Computed values

Si2CGe in P-6m2, no. 187 by rev-vdW-DF2 => a 3.626 Å, lattice parameter c 7.411 Å, density ρ 2.771 g/cm³, average nearest-neighbour interatomic distance 2.093 Å, shortest Ge–neighbor distance in the first coordination shell 2.093 Å, longest Ge bond length in the first coordination shell 2.093 Å
YSc2N3 in P-3m1 by GGA-PBE => a 3.291 Å, lattice parameter c 8.051 Å, density ρ 4.857 g/cm³, average nearest-neighbour interatomic distance 2.311 Å, shortest Y–neighbor distance in the first coordination shell 2.388 Å, longest Y bond length in the first coordination shell 2.388 Å
CrSbO2F2 in C2/c, no. 15 by PBE+U => a 12.08 Å, lattice constant b 5.014 Å, lattice parameter c 5.571 Å, angle β between the conventional lattice vectors a and c 103.1 °
Nb2WCN2 in P3m1, no. 156 by GGA-PBE => a 2.949 Å, lattice parameter c 8.640 Å, density ρ 10.46 g/cm³, average nearest-neighbour interatomic distance 2.206 Å, shortest Nb–neighbor distance in the first coordination shell 2.215 Å, longest Nb bond length in the first coordination shell 2.279 Å
hafnium zirconium titanium nitride Hf2ZrTiN4 in P2/m, no. 10, (001) in-plane biaxial strain of -1% by GGA-PBEsol => a 5.398 Å, lattice constant b 3.126 Å, lattice parameter c 5.492 Å, density ρ 10.48 g/cm³, average nearest-neighbour interatomic distance 2.207 Å, shortest Hf–neighbor distance in the first coordination shell 2.203 Å
HfVSe4 in P2/m, +0.75% biaxial strain in the (100) plane by PBE+D3(BJ) => a 5.901 Å, lattice constant b 3.559 Å, lattice parameter c 6.186 Å, density ρ 6.970 g/cm³, average nearest-neighbour interatomic distance 2.554 Å, shortest Hf–neighbor distance in the first coordination shell 2.636 Å
hafnium titanium carbide HfTiC in R3m, no. 160, (0001) in-plane biaxial strain of -0.5% by GGA-PBE => a 3.183 Å, lattice parameter c 15.11 Å, density ρ 8.960 g/cm³, average nearest-neighbour interatomic distance 2.171 Å, shortest Hf–neighbor distance in the first coordination shell 2.268 Å, longest Hf bond length in the first coordination shell 2.268 Å
tantalum vanadium selenide TaVSe5 in I4mm, no. 107, at 1 GPa by GGA-PBE => a 6.646 Å, lattice parameter c 11.61 Å, density ρ 4.058 g/cm³, average nearest-neighbour interatomic distance 2.348 Å, shortest Se–neighbor distance in the first coordination shell 2.298 Å, longest Se bond length in the first coordination shell 2.468 Å
tungsten molybdenum nitride WMo2N3 in P-6m2, no. 187, (11-20) in-plane biaxial strain of -2% by r²SCAN => a 2.818 Å, lattice parameter c 16.80 Å, density ρ 11.80 g/cm³, average nearest-neighbour interatomic distance 2.146 Å, shortest Mo–neighbor distance in the first coordination shell 2.141 Å, longest Mo bond length in the first coordination shell 2.179 Å
brannerite-type ZnV2O6 in C2/m, at 6 GPa by r²SCAN => a 9.125 Å, lattice constant b 3.482 Å, lattice parameter c 6.415 Å, density ρ 4.676 g/cm³, average nearest-neighbour interatomic distance 1.740 Å, shortest O–neighbor distance in the first coordination shell 1.669 Å; vs experimental value: ZnV2O6 (C2) at ambient pressure: density 4.38 g/cm³ (single crystal, X-ray density); ZnV2O6 (C2/m): a = 9.245, b = 3.528, c = 6.573 Å (powder XRD, on the paper's own axes)
Zr3CN2 in Immm, no. 71, ε_[001] = -2%, uniaxial by GGA-PBEsol => a 3.267 Å, lattice constant b 4.591 Å, lattice parameter c 9.541 Å, density ρ 7.280 g/cm³, average nearest-neighbour interatomic distance 2.273 Å, shortest N–neighbor distance in the first coordination shell 2.271 Å
cobalt nickel silicide CoNi2Si6 in Immm, no. 71, at 2.5 GPa by r²SCAN => a 3.758 Å, lattice constant b 5.323 Å, lattice parameter c 11.26 Å, density ρ 5.083 g/cm³, average nearest-neighbour interatomic distance 2.290 Å, shortest Ni–neighbor distance in the first coordination shell 2.306 Å